DFT results

K2CrCl4 (space group P21/c); r²SCAN+rVV10; computed Eg (direct): 0.79 eV
Ba2SrY4O9 (space group R3); r2SCAN meta-GGA; density ρ: 5.37 g cm⁻³; formation energy ΔEcp relative to the most competing phases: 24 meV per atom; cohesive energy of the solid: 6.48 eV/atom
KSnF5 (space group P4/mmm); r2SCAN meta-GGA; mean atomic volume: 18.2 Å³/atom
LiNbO3 (space group P-3); HSE06 hybrid DFT; computed Eg (direct): 5.59 eV; density ρ: 4.24 g cm⁻³; formation energy ΔEcp relative to the most competing phases: 110 meV per atom [observed: LiNbO3 (R3c): smallest direct gap = 3.8 eV (single crystal, optical absorption), density = 4.63 g/cm³ (single crystal)]
NbNBr (space group P21/m), nonmagnetic calculation; r²SCAN+rVV10; mean atomic volume: 19.2 Å³/atom
BaSrZr2O6 (space group Fm-3m); r2SCAN meta-GGA; mean atomic volume: 14.6 Å³/atom
Mg2TiRh5B2 (space group P4/mbm); r2SCAN meta-GGA; enthalpy of formation: -0.69 eV/atom
Zr3Si2 (space group P4/mbm); r2SCAN meta-GGA; rigidity modulus: 95 GPa; E: 232 GPa
PbHSBr (space group C2/m); r²SCAN+rVV10; enthalpy of formation: -0.62 eV/atom
Nb5Al4C5N4 (space group R3m); r2SCAN meta-GGA; net magnetization: 0.00 μB per atom
RbTaS3 (space group P63/mmc); HSEsol; mean atomic volume: 25.4 Å³/atom
SrZrF6 (space group Fm-3m); PBE0; enthalpy of formation: -4.04 eV/atom
BiSeI (space group P63mc); HSE06+D3; enthalpy of formation: -0.45 eV/atom [observed: BiSeI (Pnma): formation enthalpy = -102.4 kJ/mol (powder, 298 K, EMF with an ionic-liquid electrolyte)]
KMnFeF7 (space group Imma); r²SCAN+U; mean atomic volume: 14.9 Å³/atom
La5Pb3I (space group P63/mcm); r2SCAN meta-GGA; mean atomic volume: 33.7 Å³/atom [observed: volume = 31.68 Å³/atom (293 K, diffraction)]
BaAuF (space group P21/m); DFT (PBE); mean atomic volume: 25.5 Å³/atom
NaAlS2 (space group I-42d); HSE06 hybrid DFT; net magnetization: 0.00 μB per atom
NbMn2Co4Ge (space group P4/mmm); r2SCAN meta-GGA; density ρ: 8.53 g cm⁻³; cohesive energy of the solid: 4.68 eV/atom; electronic density of states at the Fermi level N(EF): 0.24 per eV per atom
B32 LiIn; the RPA on formation and cohesion (on PBEsol's orbitals) (remark: from fcc In); formation energy in the random phase approximation: -0.29 eV/atom
Cs2K2IrO4 (space group C2/m); r2SCAN meta-GGA; mean atomic volume: 21.7 Å³/atom
Si2NH7 (space group P21); r²SCAN+D4; net magnetization: 0.00 μB per atom
Ag2BaO4 (space group I41/a); DFT (PBE); density ρ: 6.34 g cm⁻³; formation energy ΔEcp relative to the most competing phases: -85 meV per atom; cohesive energy of the solid: 3.72 eV/atom
CaMnO2 (space group R-3m); HSE06 hybrid DFT; computed Eg (direct): 4.23 eV; density ρ: 4.31 g cm⁻³
FeNiP (space group Pnma), double counting: fixed, kelvin: 300; PBEsol+DMFT at 300 K with a fixed double counting, paramagnetic; paramagnetic DMFT band gap: 0.0 eV; m*/m_band (DMFT): 3.1; electronic specific heat coefficient γ per formula unit from dynamical mean-field theory: 39.8 mJ/(mol K²); largest long-lived local moment along one axis in paramagnetic DMFT: 0.9 μB; maximum root-mean-square z component of the instantaneous local moment in DMFT: 1.99 μB